Calculated properties

crystal & space group & case & method & result & lab value \\
\hline
NaLi$_2$WO$_3$F$_3$ & R3, rhombohedral & - & DFT (r2SCAN) & conduction-band effective mass 5.07 m_0 & - \\
ZnIn2SnSb4 & I-42m & - & DFT (r2SCAN) & density 5.603 g/cm^3; average nearest-neighbor distance 2.725 Å; lattice constant a 6.431 Å; c 12.91 Å; average nearest-neighbor distance at the 4-coordinate Sb site 2.790 Å & - \\
LiAgGa$_2$Te$_4$ (lithium silver gallium telluride) & I$\bar{4}$2m, tetragonal & - & DFT (r2SCAN) & volume 30.1 Å³ per atom & - \\
Au-Sn compound AuSn & Fddd, orthorhombic & - & DFT (PBEsol) & volume 21.9 Å³ per atom & AuSn (P63/mmc): volume 22.35 Å³/atom (diffraction) \\
NbCdI$_4$ (niobium cadmium iodide) & C2/m, monoclinic & - & r2SCAN+D3(BJ) & lattice constant a 14.97 Å; b 3.892 Å; c 7.761 Å; angle between the a and c axes of the conventional cell 116.5 deg & - \\
RbNa2CuS2 & I4/mmm & - & DFT (r2SCAN) & theoretical band-gap energy 2.35 eV & - \\
Nb$_3$C$_2$ (niobium carbide) & P$\bar{3}$m1, trigonal & - & DFT (r2SCAN) & density 7.684 g/cm^3; average nearest-neighbor distance 2.174 Å; lattice constant a 3.165 Å; c 7.539 Å; mean radius of the first coordination shell around the niobium site 2.207 Å & - \\
A15 Cr$_3$Ge & - & (001) plane strained biaxially by -3% & hybrid DFT (HSE06) & density of electronic states g(E) within roughly 0.2 eV on either side of the Fermi level 0.524 states/eV per atom; strain energy per atom 40.97 meV atom⁻¹; average in-plane normal stress (+ tensile, − compressive) -19.96 GPa & - \\
CdGa$_2$SnAs$_4$ (cadmium gallium tin arsenide) & I$\bar{4}$2m, tetragonal & - & hybrid DFT (HSE06) & theoretical minimum direct band gap 0.579 eV & - \\
InGa$_4$N$_3$Sb$_2$ & R3m, rhombohedral & - & DFT (PBEsol) & density of electronic states g(E) within roughly 0.2 eV on either side of the Fermi level 0.274 states/eV per atom & - \\
Sr$_3$PbO$_4$ (strontium lead oxide) & I4mm, tetragonal & - & DFT-LDA & harmonic mean of the directional hole effective masses 0.371 m_0; maximum zone-centre phonon frequency ω$_{max}$ of the modelled cell 438.3 1/cm & - \\
Sr$_4$H$_3$F$_5$ & P$\bar{4}$3m, cubic & - & hybrid DFT (HSE06) & theoretical band-gap energy 6.07 eV & - \\
KAgAsCl$_6$ & C2, monoclinic & - & hybrid DFT (HSE06) & ΔH$_f$ -0.85 eV atom⁻¹ & - \\
Ti$_2$GaN (titanium gallium nitride) & R$\bar{3}$m, rhombohedral & - & hybrid DFT (HSE06) & theoretical band-gap energy 0.00 eV & - \\
MgPtSi (magnesium platinum silicide) & P4/nmm, tetragonal & - & DFT (r2SCAN) & volume 17.1 Å³ per atom & - \\
Ca2Mg2SnGe & Imma & - & DFT (PBEsol) & ΔH$_f$ -0.56 eV atom⁻¹ & - \\